## MgCo6Si4Ge2 (P3m1, #156)
DFT (PBEsol) results
V/N: 11.9 Å³ per atom

## PdNiGeSi (Pmn2_1, #31)
DFT (PBE) results
V/N: 14.5 Å³ per atom

## PbZrSeS2 (Pm, #6)
rev-vdW-DF2 results
V/N: 25.7 Å³ per atom

## TiGeO4 (Cmmm)
DFT (PBEsol) results
V/N: 9.9 Å³ per atom

## TeSe3 (Im-3m, #229)
DFT (PBEsol) results
V/N: 24.0 Å³ per atom

## Ru3Ga intermetallic (I4/mmm, #139)
MACE-MPA-0 (machine-learned potential) results
V/N: 14.0 Å³ per atom

## lanthanum ruthenium phosphide (LaRu2P2) (I4/mmm, #139)
PET-MAD-S 1.6 (machine-learned potential) results
V/N: 18.1 Å³ per atom

## cobalt titanium tin oxide (Co2TiSnO6) (R3, #146)
DFT (PBEsol) results
V/N: 10.6 Å³ per atom

## body-centered cubic Ti
DFT (PBE) results
V/N: 17.2 Å³ per atom
lab value: volume = 17.68 Å³/atom (298 K, diffraction)

## ordered Sn0.5Ge0.25Si0.25O2 (C2, #5)
MACE-MPA-0 (machine-learned potential) results
V/N: 18.2 Å³ per atom

## ordered CdTe0.5Se0.5 (P-4m2, #115)
PBE+U+D3(BJ) results
V/N: 31.5 Å³ per atom

## platinum nickel germanide (PtNiGe2) (Pmn2_1, #31)
PET-OMat-S (machine-learned potential) results
V/N: 15.5 Å³ per atom

## Al3Zn intermetallic (Pm-3m, #221)
DFT (PBE) results
V/N: 16.3 Å³ per atom

## InGa2PAs2 (I-4m2, #119)
PET-OMat-S (machine-learned potential) results
V/N: 24.6 Å³ per atom

## aluminum indium gallium arsenide (Al2InGa3As6) (Cm, #8)
DFT (PBEsol) results
V/N: 23.6 Å³ per atom

## cubic CdSe (F-43m, #216)
MACE-MPA-0 (machine-learned potential) results
V/N: 30.3 Å³ per atom
lab value: CdSe (P63mc): volume = 28.05 Å³/atom (diffraction)